Calculations on triclinic Nb6 Ta2 W1 in P-1 with r2SCAN yield a volume of 18 Å³ per atom.
Calculations on BaPt2 in Fd-3m with r2SCAN yield a volume of 21 Å³ per atom.
With r2SCAN, we obtain for tetragonal Cd1 Pd5 Se1 in P4/mmm a volume of 16 Å³ per atom.
Calculations on trigonal Ca2 Mg1 O3 in P-3m1 with r2SCAN yield a volume of 12 Å³ per atom.
Calculations on monoclinic C1 Ir8 La8 O24 in Pm (NM calculation) with r2SCAN yield a volume of 13 Å³ per atom.
With HSE06, we obtain for orthorhombic O3 Si1 Zn1 in Cmme a volume of 14 Å³ per atom. Measurements on O3 Si1 Zn1 (C2/c) find a volume of 11.05 Å³/atom (diffraction).
With r²SCAN0, we obtain for cubic Hf7 O16 Sc1 in Fm-3m a volume of 11 Å³ per atom.
With r²SCAN+rVV10, we obtain for triclinic Ge2 Na4 Te5 in P-1 a volume of 30 Å³ per atom. In the lab, it shows a volume of 31.18 Å³/atom (diffraction).